compound, space group, theory, formation energy [eV/atom], measured
AgCN, R3m, r2SCAN+rVV10, 0.49, "formation enthalpy = 146 kJ/mol (298 K, tabulated standard enthalpy)"
Mn12Ge11O36C, P1, HSE06, -1.81, -
manganese platinum boride Mn9Pt2B8, Immm, r2SCAN, -0.47, -
strontium lanthanum tantalum oxide Sr8LaTa6O24, P1, HSE06, -3.06, -
Ta2Te3, P63/mmc, r2SCAN+rVV10, -0.31, -
scandium niobium carbide Sc6Nb3C8, P1, r2SCAN, -0.69, -
intermetallic Ta3NbNi2, Cmmm, r2SCAN, -0.23, -
GeSi8C9, P63cm, r2SCAN+rVV10, -0.25, -
Zr3Si2As4, Pmmn, r2SCAN, -0.88, -
titanium aluminum carbide Ti28Al8C21, P-3, LDA, -0.83, -
NdGeTaO6, P312, r2SCAN, -2.88, -
InCdAu13Ni2Mg, P3, r2SCAN, -0.10, -